First-principles data

formula & symmetry & method & cell volume per atom [Å3/atom] & experiment \\
\hline
NdPt3 & Pm-3m & GGA-PBEsol & 17.3 & volume 16.72 Å³/atom (diffraction) \\
wurtzite CdS & P63mc & r2SCAN+rVV10 & 25.0 & volume 25.12 Å³/atom (diffraction) \\
Sn$_2$SeS & P4/mmm & r²SCAN & 25.8 & - \\
WTi3C4 & C2/m & GFN1-xTB (tight binding) & 9.6 & - \\